{"formula": "spinel Zn2SiO4", "xc": "LDA+U", "average volume per atom [Å3/atom]": 9.4, "measured": "Zn2SiO4 (R-3): volume 12.46 Å³/atom (diffraction)"}
{"formula": "nickeline (NiAs)", "case": "-1% biaxial strain in the (0001) plane", "xc": "PET-OMat-S (machine-learned potential)", "average volume per atom [Å3/atom]": 14.2, "measured": "unstrained NiAs (P63/mmc): volume 14.07 Å³/atom (diffraction)"}
{"formula": "W2Nb2C3", "sg": "I4/mmm, #139", "xc": "PBE", "average volume per atom [Å3/atom]": 12.1}
{"formula": "K2CsP", "sg": "Fm-3m, #225", "xc": "PET-MAD-S 1.6+D3(BJ) (machine-learned potential)", "average volume per atom [Å3/atom]": 32.4}